Calculated properties

When BaCaFeN2 in C2/m is calculated with DFT (r2SCAN), the heat of formation is -0.76 eV per atom. When MgIrPtAl intermetallic in F-43m is calculated with DFT (r2SCAN), the heat of formation is -0.87 eV per atom. When CsTl2Zn2Cl7 (cesium thallium zinc chloride) in R32 is calculated with r²SCAN+rVV10, the heat of formation is -1.47 eV per atom. We ran DFT (r2SCAN) on CaBeZr2N4 (calcium beryllium zirconium nitride) in Cmcm and found that its heat of formation is -1.71 eV per atom. When MnFe2Cl6 (manganese iron chloride) in Ibam is calculated with r²SCAN+U+rVV10, the heat of formation is -1.27 eV per atom. When C3H10ClNO3 in P212121 is calculated with r²SCAN+rVV10, the heat of formation is -0.67 eV per atom. We ran DFT (r2SCAN) on SrBiVO5 (strontium bismuth vanadium oxide) in P-1 and found that its heat of formation is -2.53 eV per atom. We ran DFT (r2SCAN) on Sc8CoCu2 in C2/m and found that its heat of formation is -0.16 eV per atom. We ran r²SCAN+rVV10 on Y7FeBr12 (yttrium iron bromide) in P-1 and found that its heat of formation is -1.76 eV per atom. We ran r²SCAN+rVV10 on PtCOCl2 in P42/m and found that its heat of formation is -0.68 eV per atom. We ran r²SCAN+rVV10 on C8H6O5Zn in C2/c and found that its heat of formation is -0.62 eV per atom. We ran DFT (r2SCAN) on PdPt14Al intermetallic in Amm2 and found that its heat of formation is -0.15 eV per atom. We ran r²SCAN+rVV10 on Yb3SbBr3 in Pm-3m and found that its heat of formation is -1.82 eV per atom. When B20-type rhodium monogermanide is calculated with DFT (r2SCAN), the heat of formation is -0.49 eV per atom. Experiment gives RhGe (Pnma) a formation enthalpy of -113.8 kJ/mol (direct synthesis calorimetry). When CaYIrO6 (calcium yttrium iridium oxide) in P-31c is calculated with DFT (r2SCAN), the heat of formation is -2.07 eV per atom. We ran DFT (r2SCAN) on CrRh4CuGa2 intermetallic in P4/mmm and found that its heat of formation is -0.48 eV per atom.